Simulation summary

In experiments on V3CAs (Cmcm), the volume is 12.21 Å³/atom (diffraction). Calculations on orthorhombic V3CAs (space group Pnma, No. 62) with r²SCAN yield a cell volume per atom of 12.1 A^3/atom. Calculations on cubic lithium auride (space group Fd-3m, No. 227) with PBE yield a crystal density of 10.25 g cm⁻³, an energy relative to competing phases of 60 meV atom⁻¹, a cohesive energy Ec of 2.81 eV/atom and a D(EF) of 0.36 per eV per atom.